According to r²SCAN, a Ba<sub>Cs</sub> center (site 1 of 2) in Cs<sub>3</sub>RhF<sub>6</sub> [R-3] (substituted fraction x = 1/9) has a calculated widest DOS gap near the Fermi level E<sub>F</sub> of 1.844 eV and a calculated E<sub>LUMO</sub> − E<sub>HOMO</sub> of 0.000 eV.
At the LC-ωPBE level, a V<sub>O</sub><sup>0</sup> center (next to 1 Ge) in Mg<sub>2</sub>Sn<sub>2</sub>GeO<sub>8</sub> [C2/m] (26-site supercell) shows a calculated widest DOS gap near the Fermi level E<sub>F</sub> of 7.466 eV and a calculated E<sub>LUMO</sub> − E<sub>HOMO</sub> of 7.466 eV.
At the HSE level, a Zn<sub>Ga</sub> center in GaAlB<sub>2</sub>As<sub>4</sub> [Amm2] (substituted fraction x = 1/4) shows a calculated widest DOS gap near the Fermi level E<sub>F</sub> of 0.878 eV and a calculated E<sub>LUMO</sub> − E<sub>HOMO</sub> of 0.000 eV.
According to HSE, a Na<sub>Rb</sub> center in Rb<sub>2</sub>MnSe<sub>2</sub> [Ibam] (substituted fraction x = 1/12) (remark: not the ground state) has a calculated widest DOS gap near the Fermi level E<sub>F</sub> of 2.422 eV, a calculated E<sub>LUMO</sub> − E<sub>HOMO</sub> of 2.422 eV, a total spin moment m<sub>s</sub> of the cell of 30 μB and a largest atomic spin magnetic moment of 4.543 μB.
According to HSE, a Se<sub>N</sub> center in MgCN<sub>2</sub> [R-3m] (substituted fraction x = 1/32) has a calculated widest DOS gap near the Fermi level E<sub>F</sub> of 3.192 eV, a total spin moment m<sub>s</sub> of the cell of 1 μB and a largest atomic spin magnetic moment of 0.306 μB.
As measured, undoped CaMoO4 (I41/a) has a band gap of 4.76 eV (single crystal, optical absorption edge). According to HSE, a V<sub>Ca</sub><sup>0</sup> center in CaMoO<sub>4</sub> [I4<sub>1</sub>/amd] (48-site supercell) has a calculated widest DOS gap near the Fermi level E<sub>F</sub> of 4.123 eV, a calculated E<sub>LUMO</sub> − E<sub>HOMO</sub> of 0.805 eV, a total spin moment m<sub>s</sub> of the cell of 2 μB and a largest atomic spin magnetic moment of 0.461 μB.
According to HSE, a Mn<sub>Zr</sub> center in La<sub>2</sub>Zr<sub>2</sub>O<sub>7</sub> pyrochlore (substituted fraction x = 1/8) has a calculated widest DOS gap near the Fermi level E<sub>F</sub> of 3.726 eV, a calculated E<sub>LUMO</sub> − E<sub>HOMO</sub> of 3.726 eV, a total spin moment m<sub>s</sub> of the cell of 3 μB and a largest atomic spin magnetic moment of 2.867 μB.
Experimentally, undoped BaCoSO (Cmcm) has a band gap of 1.3 eV (single crystal, 295 K, optical conductivity from reflectance). At the HSE level, a Sr<sub>Ba</sub> center in BaCoSO [P2<sub>1</sub>/m] (substituted fraction x = 1/8) shows a calculated widest DOS gap near the Fermi level E<sub>F</sub> of 3.196 eV, a calculated E<sub>LUMO</sub> − E<sub>HOMO</sub> of 3.196 eV, a total spin moment m<sub>s</sub> of the cell of 0.000 μB and a largest atomic spin magnetic moment of 2.473 μB.